Calculated properties

formula, symmetry, system, theory, remark, electron affinity χ [eV], expt.
alpha-ZnCl2(110) slab, -, 10.3 Å film, AM05, -, 3.75, -
ordered In0.75Al0.25P(11-20) slab, P3m1, 4.1 Å film, RPBE, -, 3.29, -
ordered Cd0.5Zn0.5Se(11-20) slab, R3m, 4.1 Å film, revPBE, -, 3.11, -
KNaGeF6(110) slab, F-43m, 11.7 Å film, HSE06@PBE, -, 2.63, -
In2Te5, Cmc21, "sheet, 2 layers", PBE+D3(BJ), -, 4.06, -
LiCuO(110) slab, I4/mmm, 6.0 Å film, RPBE, -, 2.07, -
ScCu2AlO4(11-20) slab, P-3m1, 4.5 Å film, LDA, -, 3.07, -
K2Se3(110) slab, Cmc21, 17.9 Å film, r²SCAN+rVV10, -, 3.35, -
rutile (TiO2), -, "(100)-oriented surface, 4.6 Å film", r²SCAN, -, 4.69, "TiO2 (rutile, P42/mnm): electron affinity = 4 eV (single crystal, vacuum-reduced n-type, derived using Au work function 4.9 eV, Au Schottky barrier height)"
GeSi5(100) slab, I-4m2, "3.9 Å film, hydrogen-capped", BLYP, -, 2.59, -
ordered Sn0.25Si0.25Ge0.5(11-20) slab, R3m, "6.2 Å film, hydrogen-capped", LDA, -, 3.63, -
rocksalt CsI(110) slab, -, 16.7 Å film, PBE, -, 1.69, CsI (Pm-3m): electron affinity = 0.1 eV
rocksalt SrO(001) slab, -, 10.4 Å film, HSE06@PBE, -, 1.06, SrO (Fm-3m): electron affinity = 1 eV
Ta2O5(100) slab, Pmmn, 9.7 Å film, revPBE, -, 3.93, Ta2O5 (phase not stated): electron affinity = 3.3 eV
A-type Y2O3(0001) slab, -, 17.7 Å film, HSE06@PBE, -, 1.75, Y2O3 (Ia-3): electron affinity = 1.84 eV
Pb5S4Se, R-3m, "(11-20) surface, 8.6 Å film", BLYP, -, 3.13, -
ordered Sc0.8Al0.2N(110) slab, I4/mmm, 4.4 Å film, r²SCAN, -, 2.36, -
ordered PbSe0.5Te0.5(11-20) slab, R-3m, 8.9 Å film, HSE06, -, 3.61, -
GaAlPSb(11-20) slab, R3m, 8.2 Å film, rSCAN, -, 4.19, -
LiAlO2, P41212, "(001) surface, 4.7 Å film", revPBE+D3(BJ), -, 2.36, -
orthorhombic GeSe, -, "sheet, 3 layers", HSE06@PBE, -, 3.43, GeSe (Pnma): electron affinity = 4.27 eV (ionisation energy less the band gap)
ordered ZnS0.75Se0.25(11-20) slab, P3m1, 9.6 Å film, PBEsol, -, 3.59, -
rock-salt MgS, Fm-3m, "(001) surface, 7.8 Å film", HSE06@PBE, -, 2.36, -
rocksalt CaS(001) slab, -, 11.3 Å film, PBE, -, 2.38, -
ordered Si0.5Ge0.5O2(100) slab, Cmmm, 12.3 Å film, PBE, -, 5.47, -
beta-GaS, -, "sheet, 2 layers", LDA, -, 3.91, -
Sn2Pt2S4Te3Se, -, sheet, HSEsol, "doubtful: the step to a band edge, which was taken from another method's bands, may not hold here", 4.93, -
4H-ZnSe(10-10) slab, -, 3.4 Å film, HSE06@PBE, -, 3.32, ZnSe (F-43m): electron affinity = 4.09 eV (300 K)
Rb2S3(100) slab, Cmc21, 3.7 Å film, PBEsol, -, 2.84, -
rhombohedral WS2, -, "sheet, 2 layers", PBE+rVV10L, doubtful, 3.94, -
MoSTe, Cm, "sheet, 2 layers", LDA, doubtful, 4.52, -
CdCl2, R-3m, "sheet, 2 layers", HSE06@PBE, -, 3.91, -